With DFT-r2SCAN, we obtain for TiFe$_{7}$ [Im$\bar{3}$m, No. 229] a largest atom-resolved magnetic moment of 2.71 Bohr magnetons, a saturation magnetization of 1.87 T and a Fermi-level spin polarization magnitude of 58 %.
With DFT-r2SCAN, we obtain for Pb$_{3}$CrO$_{6}$ [Cmc2$_{1}$, No. 36] (remark: without LO-TO splitting) a top zone-centre optical mode of 936 cm⁻¹.
Calculations on LiInO2 [I41/amd] (gap: G0W0, wavelength: 193, period: 100, width: 30, height: 150) with Meep, on r2SCAN with the gap of G0W0 from r2SCAN yield a wire-grid PER at 193 nm of 11.4 dB and a WGP transmittance at 193 nm of 52 %.
Calculations on MoCr$_{3}$ [Cmcm, No. 63] with DFT (LDA) yield a net magnetization of 0.00 μ_B/atom.
With r2SCAN+U, we obtain for ahrensite (iron orthosilicate) a shear modulus of elasticity of 71 GPa and a Young's modulus E of 190 GPa. In experiments on it, the shear modulus is 73.6 GPa (ultrasonic interferometry). In experiments on Fe2SiO4 (Pnma), the Young's modulus is 141 GPa (296 K, from the bulk modulus and Poisson's ratio measured by Chung).
With Boltzmann equation in r2SCAN, we obtain for larnite (dicalcium silicate) a relative coherence contribution to the lattice thermal conductivity at 300 K (BTE, r2SCAN) of 23.58 %, a max-to-min anisotropy ratio of the phonon thermal conductivity at 300 K from r²SCAN BTE calculations of 1.31, a minimum principal component of κ$_{ph}$(300 K) from the BTE at the r²SCAN level of 2.60 W/m-K, an average relative linewidth ⟨Γ/ω⟩ at 300 K from the r2SCAN phonon Boltzmann equation of 2.73 % and a r²SCAN-calculated mean κ$_{ph}$ at 300 K of 2.89 W/m-K.
With DFT-r2SCAN, we obtain for ScZr$_{2}$Sb [I$\bar{4}$, No. 82] an E$_{form}$ of -0.61 eV per atom.
Calculations on the (311) surface of Ta$_{6}$Co$_{16}$Ge$_{7}$ [Fm$\bar{3}$m, No. 225] with DFT-r2SCAN yield a surface energy σ of 2.39 J m⁻².
Calculations on the (211) surface of PbSe$_{2}$ (lead diselenide) [Fd$\bar{3}$m, No. 227] with DFT-r2SCAN yield a surface energy σ of 0.06 J m⁻².
Calculations on TaCoCa2O6 [P21/c, monoclinic] with r2SCAN+U yield a net magnetization of 0.00 μ_B/atom.
Calculations on CuPt-ordered InGaP$_{2}$ with DFT-HSE06 yield a computed energy band gap of 1.49 eV. In the lab, it shows a band gap of 1.8 eV (CuPt-ordered, 298 K, spontaneously ordered sample, approximate value).
Calculations on Li$_{5}$Ni$_{2}$(PO$_{4}$)$_{3}$ [P$\bar{1}$, No. 2] with r2SCAN+U yield a density of 3.16 g cm⁻³ and a ΔE vs. competing phases of 59 meV per atom.
Calculations on NaCuSe$_{2}$ [P2$_{1}$/c, No. 14] with r2SCAN+rVV10 yield a bulk modulus B$_{0}$ of 38 GPa.
With DFT-r2SCAN, we obtain for the (001) surface of LaInO [P4/nmm] a surface energy σ of 0.79 J m⁻².
With DFT-r2SCAN, we obtain for the (210) surface of A15 Ti$_{3}$Hg a surface energy σ of 1.93 J m⁻².
Calculations on Nb$_{2}$CuAl$_{3}$ [R$\bar{3}$m, No. 166] with r2SCAN+rVV10 yield a density of 6.10 g cm⁻³, a ΔE vs. competing phases of -76 meV per atom, a cohesion energy of 5.30 eV per atom and a density of states at the Fermi level of 0.10 per eV per atom.
With DFT-r2SCAN, we obtain for the (10$\bar{1}$) surface of double perovskite Ca$_{2}$MgIrO$_{6}$ a surface energy σ of 1.36 J m⁻².
With DFT-r2SCAN, we obtain for the (211) surface of Y$_{2}$Zr$_{3}$Si$_{4}$ [P4$_{1}$2$_{1}$2, No. 92] a surface energy σ of 1.79 J m⁻².
Calculations on Sr$_{3}$Pd$_{2}$Sn$_{7}$ [Cmmm, No. 65] with DFT-r2SCAN yield a bulk modulus B$_{0}$ of 56 GPa.
With DFT-r2SCAN, we obtain for Re$_{2}$C [R3m, No. 160] an atomic volume of 11.6 Å³/atom.
Calculations on MgCdBe2Se4 [I-42m] (temperature: 300, mass of: Be, mass: 65.4) with Boltzmann equation in r2SCAN+rVV10, with Be's mass set to 65.4 yield an average lattice thermal conductivity at 300 K (BTE, r2SCAN) with the atomic mass of one element changed of 7.92 W/m-K, a largest principal value of the r2SCAN BTE lattice thermal conductivity tensor at 300 K with the mass of one element artificially altered of 8.60 W/m-K, a lattice thermal conductivity along the least conductive direction at 300 K (BTE, r2SCAN, one element's atomic mass modified) of 6.58 W/m-K, a r2SCAN-BTE phonon thermal conductivity anisotropy factor (highest/lowest direction) at 300 K after changing the atomic mass of one element of 1.31, a r2SCAN BTE isotope-pure κ$_{ph}$ at T = 300 K, averaged over directions, with one element assigned a different mass of 8.18 W/m-K and a mean phonon Γ/ω at 300 K (r2SCAN BTE, atomic mass of one species altered) of 0.81 %.
With DFT-r2SCAN, we obtain for Ta2CrB2 [P4/mbm] a shear modulus of elasticity of 224 GPa and a Young's modulus E of 536 GPa.
With r2SCAN+rVV10, we obtain for MgAl$_{2}$Te$_{4}$ [I$\bar{4}$, No. 82] an E$_{form}$ of -0.69 eV per atom.
With r2SCAN with the coupling to phonons, we obtain for Sc3SeS2 [P63/mmc] (spin-orbit: if heavy) a r2SCAN electronic specific heat coefficient γ, including any spin-orbit correction of 13.33 mJ/(mol K²).
Calculations on MgCdSi$_{2}$P$_{4}$ [I$\bar{4}$, No. 82] with derived from AMSET without the carriers' screening of phonons (r2SCAN's bands fitted to HSE06's, with spin-orbit coupling), and from the phonons' Boltzmann equation (r2SCAN) yield a peak p-type ZT at 600 K with the lattice thermal conductivity scaled from 300 K of 0.229.
With DFT-r2SCAN, we obtain for Hf$_{2}$ZnN [Cmcm, No. 63] a principal plasma energy ratio ħω_p,mid/ħω_p,max of 0.60, a planar-surface α$_{s}$ of 45 %, a T$_{vis}$ (daylight, 10 nm thick film) of 22 %, a plasmonic FOM (−Re ε/Im ε) at 633 nm of 0.00, a reflectance R at λ = 633 nm of 53 % and a variation of reflectance R with polarisation at 633 nm of 3 points.
Calculations on AuGeTe [P2$_{1}$3, No. 198] with DFT-r2SCAN yield a density of 9.35 g cm⁻³, a ΔE vs. competing phases of 36 meV per atom, a cohesion energy of 3.23 eV per atom and a density of states at the Fermi level of 0.43 per eV per atom.
With r2SCANh, we obtain for Ba7W4O19 [C2/m] a static relative permittivity of 39.8.
Calculations on BeHgTe2 [I-42d, tetragonal] with DFT-r2SCAN yield a net magnetization of 0.00 μ_B/atom.
Calculations on Hf$_{2}$GaSb$_{3}$ [P$\bar{4}$m2, No. 115] with r2SCAN with the coupling to phonons yield a γ (r2SCAN) of 6.63 mJ/(mol K²).
With r2SCAN+rVV10, we obtain for Tb3As2S [Immm] an E$_{form}$ of -2.05 eV per atom.
Calculations on CuHg$_{2}$InSe$_{4}$ [Cm, No. 8] with DFT-HSE06 yield a hole Fermi surface complexity factor (HSE06) of 1.1, a smallest eigenvalue of the HSE06 hole effective mass tensor of 0.23 m_e, a largest eigenvalue of the HSE06 hole effective mass tensor of 1.54 m_e, a smallest HSE06 direct gap between the top two valence bands near the band edge of 0.06 eV, an assured hole Fermi surface complexity factor (HSE06) of 1.1 and an assured HSE06 hole DOS effective mass of 0.55 m_e.